1. hexagonal FeIr3 in P63/mmc, no. 194: SCAN (remark: not the ground state) net magnetic moment 0.79 μB/atom
2. tetragonal TmBi2S4Br in P4/mmm, no. 123: mBEEF net magnetic moment 0.22 μB/atom
3. VAu5 in Amm2: PBEsol net magnetic moment 0.30 μB/atom
4. trigonal MoRuIrO6 in P3m1, no. 156, biaxially strained by -1% in the (0001) plane: revTPSS net magnetic moment 0.21 μB/atom
5. Mn2IrB2 in Cmmm: r²SCAN net magnetic moment 1.31 μB/atom
6. CsCl-type FeV: HSE06 (remark: doubtful) net magnetic moment 0.44 μB/atom; vs measured: net moment = 0.41 μB/atom (roughly)
7. hexagonal Ta2Ti3C2N3 in P-6m2, no. 187: r²SCAN net magnetic moment 0.25 μB/atom
8. tetragonal Fr2MoOI5 in I4mm, no. 107, uniaxially strained by -4.5% along [110], zero transverse strain: PBEsol (remark: not the ground state) net magnetic moment 0.11 μB/atom
9. MnCo2Ge in Fm-3m, at 5 GPa: optB88-vdW+SOC net magnetic moment 1.25 μB/atom; vs measured: MnCo2Ge (Fm-3m) at ambient pressure: saturation moment per atom = 1.25 μB (polycrystal, 4.2 K, magnetisation at 70 kOe)
10. tetragonal VCrRu2 in P4/mmm, no. 123: PBEsol net magnetic moment 0.62 μB/atom
11. cubic VRuAgZn in F-43m, no. 216: EV93 net magnetic moment 0.35 μB/atom
12. trigonal IrNiCu in P3m1, no. 156, with the lattice vectors of CoNiCu: PBEsol net magnetic moment 0.17 μB/atom
13. SrCeHg2 in P4/mmm: HISS net magnetic moment 0.31 μB/atom
14. cubic perovskite BaFeO3, biaxially strained by -1.2% in the (111) plane: r2SCAN-L net magnetic moment 0.71 μB/atom; vs measured: unstrained BaFeO3 (cubic perovskite, Pm-3m): saturation moment per atom = 0.7 μB (powder, in a saturating field, magnetisation)
15. trigonal VMoSe3Te in P3m1, no. 156: revTPSS net magnetic moment 0.15 μB/atom
16. TiAl3-type VPt3, uniaxial strain ∥ [110]: +0.75%: optB88-vdW net magnetic moment 0.15 μB/atom; vs measured: unstrained VPt3 (I4/mmm): saturation moment per atom = 0.025 μB (4.2 K, high-field magnetization to 150 kOe)